DFT results

We ran PET-OMat-S (machine-learned potential) on Mg3Ag2Zn (Cmmm) (remark: without LO-TO splitting) and found that its maximum zone-center phonon frequency (no LO-TO splitting) is 234 cm⁻¹.
When SrNb2Se6 (C2/m, #12) is calculated with DFT (PBEsol) (remark: without LO-TO splitting), the maximum zone-center phonon frequency (no LO-TO splitting) is 298 cm⁻¹.
We ran DFT (PBEsol) on La2InGa3Al4 (Amm2, #38) (remark: without LO-TO splitting) and found that its maximum zone-center phonon frequency (no LO-TO splitting) is 293 cm⁻¹.
We ran DFT (r2SCAN) on SrCu2F6 (P-31m, #162) (fixed SrNi2F6 cell) (remark: doubtful: the result may have an error that comes from the set-up or the analysis; without LO-TO splitting) and found that its maximum zone-center phonon frequency (no LO-TO splitting) is 687 cm⁻¹.
When TiNb3 (P4/mmm, #123) is calculated with DFT (r2SCAN) (remark: without LO-TO splitting), the maximum zone-center phonon frequency (no LO-TO splitting) is 226 cm⁻¹.
When ordered Mg0.5Zn0.5S (P-4m2, #115) ((001) biaxial strain, ε = +1%) is calculated with DFT (PBEsol) (remark: without LO-TO splitting), the maximum zone-center phonon frequency (no LO-TO splitting) is 348 cm⁻¹.
We ran DFT (PBEsol) on TaPt3 (Pm-3m) (remark: without LO-TO splitting) and found that its maximum zone-center phonon frequency (no LO-TO splitting) is 162 cm⁻¹.
When ZnHg2SeTe2 (P3m1, #156) is calculated with Stillinger-Weber (force field) (remark: without LO-TO splitting), the maximum zone-center phonon frequency (no LO-TO splitting) is 268 cm⁻¹.
When HfTe2 (P63mc) is calculated with r2SCAN+rVV10 (remark: without LO-TO splitting), the maximum zone-center phonon frequency (no LO-TO splitting) is 188 cm⁻¹.
When dipotassium selenide (Pnma, #62) is calculated with DFT (PBEsol) (remark: without LO-TO splitting), the maximum zone-center phonon frequency (no LO-TO splitting) is 156 cm⁻¹.
We ran hybrid DFT (HSE06) on LaAlH6 (Fm-3m, #225) (remark: without LO-TO splitting) and found that its maximum zone-center phonon frequency (no LO-TO splitting) is 1915 cm⁻¹.
When ordered AlP0.5As0.5 (P3m1, #156) ((0001) biaxial strain, ε = +1.2%) is calculated with PET-OMAD-S (machine-learned potential) (remark: without LO-TO splitting), the maximum zone-center phonon frequency (no LO-TO splitting) is 402 cm⁻¹.
We ran rigid-ion Morse (force field) on rutile-type zirconium(IV) oxide (P = 4 GPa) (remark: without LO-TO splitting) and found that its maximum zone-center phonon frequency (no LO-TO splitting) is 955 cm⁻¹. Experimentally, ZrO2 (monoclinic, P21/c) at ambient pressure has a highest zone-centre phonon of 753 cm⁻¹ (powder, Raman spectroscopy).
When Hg4CdSeTe4 (R3m, #160) is calculated with DFT (PBEsol) (remark: without LO-TO splitting), the maximum zone-center phonon frequency (no LO-TO splitting) is 160 cm⁻¹.
When NaBiSn2O6 (Imm2, #44) is calculated with r2SCAN+D3(BJ)-ATM (remark: without LO-TO splitting), the maximum zone-center phonon frequency (no LO-TO splitting) is 744 cm⁻¹.
We ran PET-MAD-S 1.6 (machine-learned potential) on LuAl2GaN4 (Pmm2) (remark: without LO-TO splitting) and found that its maximum zone-center phonon frequency (no LO-TO splitting) is 727 cm⁻¹.
We ran r2SCAN+rVV10 on 2H-molybdenum(IV) telluride ([11-20]–[0001] shear strain: +1.2%) (remark: without LO-TO splitting) and found that its maximum zone-center phonon frequency (no LO-TO splitting) is 293 cm⁻¹. In the lab, unstrained MoTe2 (P63/mmc) shows a highest zone-centre phonon of 290 cm⁻¹ (micro-Raman).
When InAuSb2 (Pmm2, #25) (fixed InGaSb2 cell) is calculated with DFT (r2SCAN) (remark: doubtful: the cells may differ in a second way, such as a distortion that only some of them made, so their differences needn't come from the stated change; without LO-TO splitting), the maximum zone-center phonon frequency (no LO-TO splitting) is 126 cm⁻¹.
When SrGeS2 (R-3m, #166) is calculated with DFT (PBEsol) (remark: without LO-TO splitting), the maximum zone-center phonon frequency (no LO-TO splitting) is 252 cm⁻¹.
We ran DFT (r2SCAN) on In4NPAs2 (Amm2, #38) (remark: without LO-TO splitting) and found that its maximum zone-center phonon frequency (no LO-TO splitting) is 440 cm⁻¹.
We ran PBEsol+D3 on zinc-blende magnesium selenide (F-43m, #216) ((111) biaxial strain, ε = +1.5%) (remark: without LO-TO splitting) and found that its maximum zone-center phonon frequency (no LO-TO splitting) is 284 cm⁻¹.
When ordered Al0.75Ga0.25 (Pm-3m, #221) is calculated with DFT (PBEsol) (remark: without LO-TO splitting), the maximum zone-center phonon frequency (no LO-TO splitting) is 295 cm⁻¹.
When Cu2CdGeS2Se2 (Fmm2, #42) is calculated with PET-OMAD-S (machine-learned potential) (remark: without LO-TO splitting), the maximum zone-center phonon frequency (no LO-TO splitting) is 332 cm⁻¹.
We ran r2SCAN+rVV10 on Sn2HfTe6 (C2/m, #12) (remark: without LO-TO splitting) and found that its maximum zone-center phonon frequency (no LO-TO splitting) is 176 cm⁻¹.